DFT results

monoclinic CaGa4O7 (C2/c); r2SCAN; volume 13.5 Å3/atom [experimental value: volume = 13.36 Å³/atom (diffraction)]
half-Heusler hafnium nickel tin (F-43m); HSE06 with spin-orbit coupling; electron density-of-states effective mass on the n side 1.22 m₀; computed minimum direct gap minus fundamental gap 0.83 eV
orthorhombic Y3VO6 (Ibca); r2SCAN; ΔEf -3.49 eV per atom
orthorhombic BaZn2Sb2 (Pnma); r2SCAN; ΔEf -0.67 eV per atom
TlMgSbO4·6H2O (Pmn21); r²SCAN+rVV10; magnetic moment per atom 0.00 Bohr magnetons per atom
tetragonal ordered CaHg0.5Zn0.5Se2 (I-42m); HSE06; computed band gap Eg 2.04 eV
CsCl-type calcium oxide; PBE0; ΔEf -2.53 eV per atom [experimental value: CaO (lime, Fm-3m): formation enthalpy = -635.09 kJ/mol, or -3.2911 eV/atom (298 K, calorimetry)]
rhombohedral V5Ga2C3 (R-3m); r2SCAN; magnetic moment per atom 0.00 Bohr magnetons per atom
tetragonal HoMn2Ge2 (I4/mmm); r2SCAN; lowest plasma frequency ωp along any direction 1.58 eV; highest Drude plasma frequency along any direction 2.02 eV; ωp,a 1.58 eV; b-axis plasma frequency 1.58 eV; plasma frequency ωp along c 2.02 eV; Fermi velocity (RMS average) 1.93 10⁵ m/s
tetragonal La2O (P4/mmm); r2SCAN; K0 74 GPa
tetragonal CrTi4N5 (I4/mmm); r²SCAN+DMFT at 600 K (remark: with mostly assumed scattering); paramagnetic DMFT electronic thermal conductivity at 600 K 35.3 W/mK; paramagnetic PF (DMFT, 600 K) 0.0 μW/(cm K²)
rhombohedral Y4N3 (R-3m); r2SCAN; density 5.42 g/cm3; total density of states (TDOS) at EF 0.40 per eV per atom
rhombohedral As2Te2Se (R-3m), temperature: 600, carriers: holes, doping: 19; phonons at Γ and the response to a field (r²SCAN+D4); static dielectric constant used in AMSET 223.7; effective PO phonon energy ħω_PO 22 meV
rock-salt strontium sulfide (Fm-3m), (100)-oriented surface; r²SCAN+rVV10; surface energy σ 0.57 J/m²
D019 Co3Pt, (20-21)-oriented surface; r2SCAN; surface energy σ 2.33 J/m²
BaGaBi2 (C2/c); r2SCAN; principal plasma energy ratio ħω_p,mid/ħω_p,max 0.63; solar absorption efficiency of a flat surface 49 %; visible light transmittance of a film 10 nm thick 19 %; plasmonic figure of merit −ε′/ε″ at 633 nm 0.00; reflectivity R(λ = 633 nm) 50 %; polarization contrast in reflectance at 633 nm 8 points
Li4FeSi2O7 (Cc); r²SCAN+U; density 2.94 g/cm3; energy above the lowest-energy combination of other phases 13 meV/atom
orthorhombic BiSbS3 (Pnma); r²SCAN+rVV10; volume 24.8 Å3/atom
hexagonal HgMoN2 (P6_3mc); r²SCANh; volume 12.2 Å3/atom
tetragonal GdTaSi (P4/nmm); r2SCAN; ΔEf -0.66 eV per atom
tetragonal ordered BeTe0.75Se0.25 (P-4m2); AMSET without the carriers' screening of phonons (r²SCAN's bands fitted to HSE06's, with spin-orbit coupling); polar optical phonon (POP) fraction of intrinsic electron scattering at room temperature 68 %; thermoelectric power factor (PF) anisotropy ratio, best/worst axis, with electron doping optimised for the best axis (AMSET, T = 300 K) 1.7; maximum n-type power factor along the best axis at room temperature (AMSET) 8.9 μW/(cm K²); n-type electrical conductivity from AMSET at a carrier density of 10¹⁹ cm⁻³ and T = 300 K 154 S/cm; μe (n = 10¹⁹ cm⁻³, 300 K, AMSET) 96 cm²/(V s)
hexagonal ZnMoN2 (P6_3mc); r2SCAN; density 7.49 g/cm3; energy above the lowest-energy combination of other phases 8 meV/atom; cohesive energy per atom 4.60 eV per atom
monoclinic Mg2ZnTe3 (Cc), gap: HSE06, wavelength: 440, thickness: 500; r²SCAN with independent particles and HSE06's gap, at long wavelengths; zero-frequency IPA refractive index n(0) 2.41; Δn(ω→0) in the IPA 0.006
trigonal Rb3ScNb2O8 (P-3m1); r2SCAN; volume 17.6 Å3/atom